First-principles data

PET-OMat-S (machine-learned potential) run on GaAl5P5N (Cm) finished: isotropic shear modulus μ (Hill approximation) = 50.20 GPa, VRH-averaged elastic modulus E = 126.3 GPa
SevenNet-0 (machine-learned potential) run on WSiC2 (Cm) finished: isotropic shear modulus μ (Hill approximation) = 52.42 GPa, VRH-averaged elastic modulus E = 147.1 GPa, Poisson's ratio (Voigt–Reuss–Hill average) = 0.403, polycrystalline longitudinal sound velocity = 6.160 km/s, transverse elastic wave velocity in the polycrystal = 2.479 km/s, θD from elastic constants = 370.5 K
AM05 run on InP (P63mc), on the lattice of InAs finished: isotropic shear modulus μ (Hill approximation) = 29.40 GPa, VRH-averaged elastic modulus E = 69.11 GPa, elastic tensor component C11 = 78.88 GPa, elastic tensor component C12 = 18.26 GPa, elastic tensor component C13 = 9.57 GPa, elastic tensor component C33 = 86.81 GPa; vs lab value: unstrained InP (F-43m): shear modulus = 34.3 GPa (isotropic average of measured elastic constants), Young's modulus = 95 GPa (polycrystal)
SevenNet-0 (machine-learned potential) run on Sc2GaAl2P5 (Imm2) finished: isotropic shear modulus μ (Hill approximation) = 16.89 GPa, VRH-averaged elastic modulus E = 47.07 GPa, Poisson's ratio (Voigt–Reuss–Hill average) = 0.393, polycrystalline longitudinal sound velocity = 5.996 km/s, transverse elastic wave velocity in the polycrystal = 2.515 km/s, θD from elastic constants = 298.2 K